FeNiB$_2$ (Pmc2$_1$), +0.75% (001) biaxial strain by PBEsol => lattice constant a 3.061 Å, lattice constant b 3.931 Å, lattice constant c 5.140 Å, density 7.310 g/cm³, mean distance to the nearest neighbour 1.961 Å, shortest distance from Ni to its first shell of neighbours 2.083 Å
W$_2$MoReSe$_8$ (P3m1), +2% strain applied along the [1$\bar{1}$00] axis by PBE+D3(BJ) => lattice constant a 3.320 Å, lattice constant c 25.25 Å, density 8.930 g/cm³, mean distance to the nearest neighbour 2.527 Å, shortest distance from Se to its first shell of neighbours 2.513 Å, longest distance from Se to its first shell of neighbours 2.548 Å
CuSn2ZnO4 (P4mm), at 1.5 GPa by r2SCAN+D3(BJ) => lattice constant a 3.796 Å, lattice constant c 7.615 Å, density 6.512 g/cm³, mean distance to the nearest neighbour 2.030 Å, shortest distance from O to its first shell of neighbours 1.929 Å, longest distance from O to its first shell of neighbours 2.181 Å
Pb$_2$SnS$_3$ (P$\bar{3}$m1) by PBE => lattice constant a 4.212 Å, lattice constant c 10.32 Å, density 6.592 g/cm³, mean distance to the nearest neighbour 2.967 Å
zinc metastannate (ZnSnO$_3$) (R3c), +2% (0001) biaxial strain by PBE => lattice constant a 5.457 Å, lattice constant c 13.97 Å, density 6.417 g/cm³, mean distance to the nearest neighbour 2.054 Å, shortest distance from Sn to its first shell of neighbours 2.093 Å, longest distance from Sn to its first shell of neighbours 2.148 Å; vs observed: unstrained ZnSnO3 (R3c): a = 5.262, c = 14.003 Å (powder)
WMo$_3$S$_6$Se$_2$ (Pm), -1% strain applied along the [010] axis by r2SCAN+D3(BJ) => lattice constant a 5.554 Å, lattice constant b 3.171 Å, lattice constant c 12.56 Å, density 6.171 g/cm³, mean distance to the nearest neighbour 2.417 Å, shortest distance from Se to its first shell of neighbours 2.516 Å
Ge$_2$C (P3m1), under 4 GPa by PBEsol => lattice constant a 3.190 Å, lattice constant c 19.60 Å, density 6.048 g/cm³, shortest distance from Ge to its first shell of neighbours 1.958 Å, change in volume -3.557 %
RbTlBi$_2$O$_4$ (C2), +2% strain applied along the [100] axis by PBE => lattice constant a 7.975 Å, density 6.801 g/cm³, mean distance to the nearest neighbour 2.276 Å, shortest distance from O to its first shell of neighbours 2.114 Å, mean transverse strain -1.022 %
YScAl$_4$N$_6$ (Cm), +0.75% (001) biaxial strain by r2SCAN => lattice constant a 15.79 Å, lattice constant b 3.036 Å, lattice constant c 5.344 Å, density 4.478 g/cm³, mean distance to the nearest neighbour 2.067 Å, shortest distance from Sc to its first shell of neighbours 2.151 Å
karrooite (MgTi2O5) (Cmcm) by r2SCAN => lattice constant a 3.738 Å, lattice constant b 9.728 Å, lattice constant c 10.00 Å, density 3.652 g/cm³, mean distance to the nearest neighbour 1.891 Å, shortest distance from O to its first shell of neighbours 1.811 Å; vs observed: a = 3.745, b = 9.749, c = 9.991 Å (powder XRD, on the paper's own axes), density = 3.66 g/cm³ (theoretical full density)
Cs$_2$SnGeBr$_6$ (P4/mmm) by PBEsol => lattice constant a 5.631 Å, lattice constant c 22.42 Å, density 4.375 g/cm³, mean distance to the nearest neighbour 3.011 Å
Pb2SSe (R-3m) by PBEsol => lattice constant a 4.244 Å, lattice constant c 20.79 Å, density 8.070 g/cm³, mean distance to the nearest neighbour 2.982 Å